Calculated properties

formula & space group & system & observed & method & remark & result \\
\hline
pyrochlore gadolinium titanate & - & O-site N (next to 4 Gd), 1/28 substitution & - & r2SCAN & doubtful & total spin magnetic moment of the cell 55 μB; largest atomic spin magnetic moment 6.894 μB \\
zinc-blende aluminum nitride & - & Al-site Co, 12.5% Co substitution & - & PBEsol & - & total spin magnetic moment of the cell 3.999 μB; largest atomic spin magnetic moment 2.626 μB \\
CdNi$_{4}$Lu & F-43m & - & - & MACE-MPA-0 (machine-learned potential) & - & cell volume per atom 14.2 Å³ per atom \\
Ta2V2C3 & P-1 & Nb substituting for Ta, 1 in 10 & - & r2SCAN & - & unit cell dimension a 3.066 Å; b-axis lattice constant 5.202 Å; unit-cell parameter c 5.380 Å; average of the 5 shortest interatomic distances from the doping site 2.208 Å; per-atom volume change ΔV/V$_{0}$ 0.105 % \\
Au4GeBi2 & P21/m & - & - & PBEsol & - & mean density of states in a window of roughly ±0.4 eV centred on E$_{F}$ 0.398 states/eV per atom \\
GaCuMn & - & slab model of the (11-20) surface, ca. 8 Å thick, outermost copper exchanged for nickel & - & PBEsol+DMFT & - & calculated band gap E$_{g}$ 0.00 eV \\
kotulskite (palladium monotelluride) & P6$_{3}$/mmc & - & volume 21.17 Å³/atom (diffraction) & HSE06 & - & cell volume per atom 21.4 Å³ per atom \\
ZnTi$_{8}$ & I4/mmm & - & - & PBEsol & - & mean density of states in a window of roughly ±0.2 eV centred on E$_{F}$ 1.283 states/eV per atom \\